We ran DFT (PBE) on mercury telluride (HgTe) (F-43m, #216) (constrained to the CdTe lattice) (remark: doubtful) and found that its G$_H$ is 12.53 GPa, its Young's modulus (Voigt–Reuss–Hill average) is 33.79 GPa, its single-crystal elastic constant C11 is 46.35 GPa, its single-crystal elastic constant C12 is 32.61 GPa, its single-crystal elastic constant C44 is 18.72 GPa and its Voigt-Reuss-Hill Poisson ratio ν$_{VRH}$ is 0.349. In the lab, unstrained HgTe (F-43m) shows a shear modulus of 14.7 GPa, a Young's modulus of 39.4 GPa (290 K, Hill average from single-crystal stiffnesses), a C44 of 21.23 GPa (single crystal, 298 K) and a Poisson's ratio of 0.35 (290 K, Hill average from single-crystal stiffnesses). In the lab, unstrained HgTe (cubic, F-43m) shows a C11 of 53.6 GPa. In the lab, unstrained HgTe (zincblende, F-43m) shows a C12 of 38.1 GPa (290 K).

We ran PET-OMAD-S (machine-learned potential) on RbO$_3$Br (R3m, #160) (constrained to the CsO$_3$Br lattice) and found that its lowest zone-center optical phonon frequency (negative if imaginary) is 55.67 cm⁻¹.

When Sr3ZnFe2O6 (P4/mmm) is calculated with hybrid DFT (HSE06), the net magnetic moment μ is 0.7 μ_B/atom.

We ran DFT (r2SCAN) on FePtPdNi (Pmmm, #47) (remark: doubtful: it includes the strain energy of another functional's geometry) and found that its ΔE$_f$ is -0.2 eV/atom.

We ran DFT (r2SCAN) on Mg$_8$S$_4$Se$_3$Te (P3m1, #156) (under biaxial strain of +0.75% in the (0001) plane) and found that its E(ε) − E(0) is 0.747 meV/atom and its direction-averaged in-plane stress σ$_{ip}$ (positive for tension) is 0.687 GPa.

We ran Tersoff (force field) on Ge2Si (I-4m2) (+1% biaxial strain in the (110) plane) and found that its lowest zone-center optical phonon frequency (negative if imaginary) is 135.8 cm⁻¹.

When InAl$_2$N$_3$ (Cc, #9) (under biaxial strain of -2.25% in the (001) plane) is calculated with DFT (PBE), the reciprocal of the direction-averaged inverse hole effective mass is 0.814 m_0.

When Hf$_2$ZrNbS$_8$ (P-3m1, #164) is calculated with PBE+D3(BJ), the atomic volume is 21 Å3/atom.